| Crystal | Space group | System | measured | Functional | Remark | Calculated minimum vertical band gap [eV] |
|---|---|---|---|---|---|---|
| KCl2 | #139 | - | - | DFT (PBEsol) | - | 2.722 |
| MgCd2HgSe4 | #121 | - | - | HSE06 hybrid DFT | - | 1.585 |
| SnSc2Se4 | #166 | - | - | evGW@r²SCAN | - | 2.136 |
| BaAs2B2O7 | #155 | - | - | B1WC | - | 5.338 |
| Zr2SnS2Se4 | #156 | +2.4% uniaxial strain along [11-20] | - | DFT-LDA | doubtful: the gap is so narrow that the bands may be crossed or inverted | 0.638 |
| CaZn4Se4Te | #44 | +4.5% shear strain between [100] and [010] | - | HSE06 hybrid DFT | - | 1.995 |
| In2TeS4 | C2/m | -2.25% biaxial strain in the (001) plane, other dimensions held | - | RS-DDH | - | 2.164 |
| K3Li3P2 | #166 | - | - | HSE06 hybrid DFT | - | 2.016 |
| Al2PSb | P-4m2 | +1% biaxial strain in the (110) plane | - | r2SCAN meta-GGA | - | 0.911 |
| RbBa2AgBr6 | #146 | - | - | HSE06 hybrid DFT | - | 4.546 |
| KLaTi2O6 | C2/m | - | - | TM | - | 3.501 |
| monoclinic Cu2SiS3 | - | +3% biaxial strain in the (001) plane | unstrained Cu2SiS3 (Cc): band gap = 2.56 eV (powder) | HSE06 hybrid DFT | - | 2.388 |